Compound & Symmetry & System & Functional & Remark & Result & lab value \\
\hline
CuNi$_3$Co$_3$ (10$\bar{1}$0) & No. 176 & d$_{slab}$ = 11.3 Å & PBEsol & - & surface energy γ 2.72 J m-2 & - \\
Ga$_3$RhCa$_3$Ge$_2$ (10$\bar{1}$0) & No. 189 & d$_{slab}$ = 11.9 Å & HSE06 & - & near-Fermi-level density of states (DOS, window half-width ≈ 0.2 eV) 0.449 states/eV per atom & - \\
GaPtMg$_2$Sr & - & (100)-oriented film, roughly 9 Å in thickness, outermost Ga sites occupied by Si & r2SCAN & doubtful & near-Fermi-level density of states (DOS, window half-width ≈ 0.2 eV) 0.562 states/eV per atom & - \\
Ga$_3$AlFe$_6$Re$_6$ & No. 42 & - & r2SCAN & - & ΔE$_f$ 0.07 eV per atom & - \\
Zn$_4$PtHf$_5$ (1 0 1) & No. 123 & d$_{slab}$ = 12.9 Å & HSE06 & - & work function 4.03 eV & - \\
ScZrSe & P4/nmm & (110) surface, 10.7 Å film & r2SCAN & - & mean nearest-neighbour distance 2.713 Å; slab thickness between the outermost nuclei 8.527 Å; smallest interatomic separation 2.637 Å & - \\
silver tetracyanoborate & No. 215 & Al-for-N substitution, substituted fraction x = 1/16 & r²SCAN+D3(BJ) & - & total spin moment per cell 2 Bohr magnetons; maximum local spin moment 0.786 Bohr magnetons & - \\
W5Si3 & C2/c & Bi substituting for W (15-fold site), 1 in 20 & AM05 & doubtful: it includes the strain energy of another functional's geometry & ΔE$_{sub}$ 4.41 eV & - \\
Ca2IrPd3Ga4 & P-4m2 & neutral Ir interstitial, 30-atom cell, from the pure elements & optB88-vdW & doubtful: it includes the strain energy of another functional's geometry & E$_f$ 1.31 eV & - \\
TaMo$_2$TiSi$_4$ & No. 25 & neutral Mo antisite on the Ti site, supercell size: 32 atoms, reference: pure elements & HSE06 & doubtful: it includes the strain energy of another functional's geometry & E$_f$ 1.14 eV & - \\
Cu$_2$GdSi$_2$ (1 0 0) & No. 139 & d$_{slab}$ = 4.0 Å & TM & - & work function 4.04 eV & - \\
Rb$_4$CsF$_5$ & No. 12 & - & PBEsol & doubtful & hole conductivity effective mass (directional harmonic mean) 3.742 m0 & - \\
nickel tungsten oxide (0 1 0) & No. 14 & d$_{slab}$ = 9.3 Å & vdW-DF-cx & - & total magnetic moment per atom 0.33 μB per atom & - \\
Ir$_6$WTa & No. 123 & - & r2SCAN & - & cell parameter a 5.496 Å; c lattice constant 3.881 Å & - \\
ZrScAl6 & Fm-3m & - & r2SCAN & - & near-Fermi-level density of states (DOS, window half-width ≈ 0.4 eV) 0.319 states/eV per atom; mixing enthalpy with respect to Pm$\bar{3}$m ScAl$_3$ and Pm$\bar{3}$m ZrAl$_3$ -7.514 meV per atom & - \\
cotunnite HfO2 & Pnma & Lu substituting for Hf, 1 in 8 & SOGGA11 & - & calculated largest E$_g$ near the Fermi energy 3.973 eV; calculated highest occupied to lowest unoccupied eigenvalue gap 0.000 eV & undoped HfO2 (amorphous): band gap 5.7 eV (electron energy loss spectroscopy) \\
orthorhombic copper metagermanate & - & C-for-Ge substitution, substituted fraction x = 1/6 & rVV10 & not the ground state & total spin moment per cell 6 Bohr magnetons; maximum local spin moment 0.643 Bohr magnetons & - \\
In$_2$AgBa$_2$ (0 1 0) & No. 12 & d$_{slab}$ = 5.2 Å & PBEsol & - & near-Fermi-level density of states (DOS, window half-width ≈ 0.2 eV) 0.854 states/eV per atom & - \\
bismuth oxyselenide (1 0 0) & No. 15 & d$_{slab}$ = 12.4 Å & BEEF-vdW & - & calculated band gap E$_g$ 1.62 eV & - \\
Cd2HgS3 & P3m1 & (11-20) surface, 6.2 Å film & PBEsol & - & VBM depth below vacuum 5.74 eV & - \\
SnZn$_5$Sc$_6$ & - & (010)-oriented film, film thickness ~7 Å, {110}-oriented with respect to the parent cubic axes, Mg in place of the outermost Sc & HSE06 & - & calculated band gap E$_g$ 0.00 eV & - \\
AlB$_2$PAs$_2$ (1 0 0) & No. 44 & d$_{slab}$ = 7.0 Å & WC & - & EA 4.87 eV & - \\
Ga$_6$Pu & No. 125 & - & PBEsol & not the ground state & cell parameter a 5.842 Å; c lattice constant 7.595 Å & a = 5.942, c = 7.617 Å (Ga6Pu type) \\
Pt$_2$PdSrO$_6$ & No. 65 & Ni-for-Pd substitution, substituted fraction x = 1/4 & N12-SX & - & calculated largest E$_g$ near the Fermi energy 1.784 eV; calculated highest occupied to lowest unoccupied eigenvalue gap 1.784 eV & - \\
Na2MnTeO6 & R3 & F substituting for O (3-fold site), 1 in 24 & PBEsol & doubtful: the moment doesn't fit the electron count, so bands are partly filled on this k-mesh & total spin moment per cell 12.9 Bohr magnetons; maximum local spin moment 3.221 Bohr magnetons & - \\
Ba$_4$NaB$_3$N$_6$ & No. 229 & neutral native N interstitial, supercell size: 28 atoms, reference: pure elements & WC & doubtful: it includes the strain energy of another functional's geometry & E$_f$ 1.76 eV & - \\
calcium hafnium oxide (11$\bar{2}$0) & No. 148 & d$_{slab}$ = 5.5 Å & SevenNet-0 (machine-learned potential) & - & surface energy γ 1.06 J m-2 & - \\
Cs$_2$SbOF$_5$ (1 0 0) & No. 107 & d$_{slab}$ = 12.6 Å & PBEsol+D3(BJ) & - & VBM depth below vacuum 5.72 eV & - \\
GaInSTe & No. 160 & 2D form, N = 3 layers & optB88-vdW & doubtful & EA 5.84 eV & - \\
Ni$_2$YbSi$_2$ (1 0 0) & No. 139 & d$_{slab}$ = 7.8 Å & HSE06 & doubtful: it includes the strain energy of another functional's geometry & surface energy γ 1.45 J m-2 & - \\
Zn$_2$IrTi (1 1 0) & No. 216 & d$_{slab}$ = 12.9 Å & HISS+SOC & doubtful: it includes the strain energy of another functional's geometry & surface energy γ 1.72 J m-2 & - \\
La2MoO6 & I41/acd & Ge substituting for Mo, 1 in 4 & r²SCAN0 & - & calculated largest E$_g$ near the Fermi energy 2.510 eV; calculated highest occupied to lowest unoccupied eigenvalue gap 2.299 eV; total spin moment per cell 2 Bohr magnetons; maximum local spin moment 0.457 Bohr magnetons & La2MoO6 (I41/acd): optical gap 3.65 eV (at an unstated temperature, by reflection spectroscopy, on a powder) \\